Computed values

PBEsol predicts that Ga5AlP6 in P3m1 has an atomic volume of 20.2 Å3/atom.
PET-OMat-S (machine-learned potential) gives 1:2 ordered perovskite Ba$_{3}$MgNb$_{2}$O$_{9}$ (at 10 GPa) an atomic volume of 13.3 Å3/atom. Measurements on Ba3MgNb2O9 (P-3m1) at ambient pressure find a volume of 13.64 Å³/atom (diffraction).
PET-OMat-S (machine-learned potential) gives cubic BaF$_{2}$ in #225 an atomic volume of 20.7 Å3/atom. In experiments on BaF2 (Fm-3m), the volume is 19.86 Å³/atom (diffraction).
PET-OMAD-S+D3(BJ) (machine-learned potential) predicts that In$_{3}$GaSe$_{4}$ in #156 has an atomic volume of 26.3 Å3/atom.
PET-OMAD-S (machine-learned potential) predicts that Ga$_{3}$AlSb$_{4}$ in #8 has an atomic volume of 28.7 Å3/atom.
MACE-MPA-0 (machine-learned potential) gives Ni$_{2}$Cu$_{3}$ in #166 (+2% uniaxial strain along [0001]) an atomic volume of 11.6 Å3/atom.
PBE predicts that Nb6Ni16Ge6Si in Fm-3m has an atomic volume of 12.9 Å3/atom.
r²SCAN gives LaPd$_{2}$Ge$_{2}$ in #139 (+2% uniaxial strain along [100]) an atomic volume of 19.6 Å3/atom.